We ran HSE06 hybrid DFT on ε-Cu3Sn (#59) and found that its volume is 14 Å³/atom. Experimentally, it has a volume of 14.05 Å³/atom (diffraction).
We ran r2SCAN meta-GGA on Pd3Cd7 (#229) and found that its volume is 21 Å³/atom.
When CeCO (#12) is calculated with r2SCAN meta-GGA, the volume is 15 Å³/atom.
When zircon-type hafnium silicate (+1% biaxial strain in the (001) plane) is calculated with r2SCAN-L, the volume is 11 Å³/atom. Measurements on unstrained HfSiO4 (I41/amd) find a volume of 10.73 Å³/atom (diffraction).